Within r2SCAN+rVV10, La₃YO (space group Pm3̄m) is found to have a mean atomic volume of 28 Å3/atom.
Measurements on NaPN2 (I-42d) find a volume of 10.78 Å³/atom (diffraction). chalcopyrite NaPN2 (space group I-42d) was studied in DFT-r2SCAN, where its mean atomic volume equals 11 Å3/atom.
In experiments on NbCoSn (F-43m), the volume is 17.57 Å³/atom (diffraction). Within DFT-r2SCAN, half-Heusler NbCoSn is found to have a mean atomic volume of 17 Å3/atom.
TaNi₅Zn₂ (space group I4/mmm) was studied in DFT-r2SCAN, where its mean atomic volume equals 12 Å3/atom.
Li₂SiS₃ (space group Cmc2₁) was studied in DFT-r2SCAN, where its mean atomic volume equals 20 Å3/atom.
Experiment gives SrZnSb2 (Pnma) a volume of 28.08 Å³/atom (diffraction). Within r2SCAN+rVV10, SrZnSb₂ (space group Pnma) is found to have a mean atomic volume of 28 Å3/atom.
Within r2SCAN+U, Mg2CoV2O8 (space group Cmce) is found to have a mean atomic volume of 11 Å3/atom.
Hf2Pt3Zn (space group P4mm) was studied in DFT-r2SCAN, where its mean atomic volume equals 17 Å3/atom.
Within DFT-r2SCAN, RuAl₂ (space group I4/mmm) is found to have a mean atomic volume of 14 Å3/atom.
Cu₂MgGeTe₄ (space group I4̄2m) was studied in DFT-r2SCAN, where its mean atomic volume equals 28 Å3/atom.
NaPd₂Te₃ (space group R3̄m) was studied in DFT-r2SCAN, where its mean atomic volume equals 28 Å3/atom.
In the lab, HfMo2 (Fd-3m) shows a volume of 17.90 Å³/atom (diffraction). C15 HfMo₂ was studied in DFT-r2SCAN, where its mean atomic volume equals 18 Å3/atom.
In experiments on KSnAs (P63mc), the volume is 31.21 Å³/atom (diffraction). KSnAs (space group P6₃mc) was studied in DFT-r2SCAN, where its mean atomic volume equals 32 Å3/atom.
Within DFT-HSE06, InGeS₃ (space group R3̄) is found to have a mean atomic volume of 25 Å3/atom.
Within DFT-r2SCAN, PrGeSi (space group I4₁md) is found to have a mean atomic volume of 22 Å3/atom.
Ba₂Cu₃Ge₅ (space group Ibam) was studied in DFT-r2SCAN, where its mean atomic volume equals 20 Å3/atom.
In experiments on TiRh3 (Pm-3m), the volume is 13.96 Å³/atom (diffraction). Within DFT-r2SCAN, TiRh₃ (space group Pm3̄m) is found to have a mean atomic volume of 14 Å3/atom.
Within DFT-r2SCAN, A15 V₃Co is found to have a mean atomic volume of 12 Å3/atom.
Within DFT-HSE06, Na₄CdP₂ (space group R3̄m) is found to have a mean atomic volume of 27 Å3/atom.
LiNi₅ (space group C2/m) was studied in DFT-r2SCAN, where its mean atomic volume equals 11 Å3/atom.
ScPtAl (space group P6̄2m) was studied in DFT-PBEsol, where its mean atomic volume equals 17 Å3/atom.
Rh₅Cu (space group P3̄m1) was studied in vdW-DF-cx, where its mean atomic volume equals 13 Å3/atom.
Th₂Al₂C₃ (space group Pnnm) was studied in DFT-PBEsol, where its mean atomic volume equals 15 Å3/atom.
AgMn(PO₄)₂ (space group C2/m) was studied in r2SCAN+U, where its mean atomic volume equals 12 Å3/atom.
Within DFT-r2SCAN, ScNi₃Zn₉ (space group C2/m) is found to have a mean atomic volume of 14 Å3/atom.
BiTa₃O₉ (space group P2₁/m) was studied in DFT-r2SCAN, where its mean atomic volume equals 13 Å3/atom.
Within DFT-r2SCAN, Pd₆Ag₃Sb (space group P2₁/m) is found to have a mean atomic volume of 16 Å3/atom.
Cu2NiTeO6 (space group Ibca) was studied in r2SCAN+U, where its mean atomic volume equals 11 Å3/atom.
Within DFT-r2SCAN, Lu₃P₂Se (space group P3̄m1) is found to have a mean atomic volume of 21 Å3/atom.
μ-Mo₆Fe₇ was studied in DFT-r2SCAN, where its mean atomic volume equals 13 Å3/atom.
TbNi₆Ge₄ (space group P6̄m2) was studied in DFT-r2SCAN, where its mean atomic volume equals 13 Å3/atom.
Within r2SCAN+U, Ba2Co(SO3)3 (space group P-1) is found to have a mean atomic volume of 16 Å3/atom.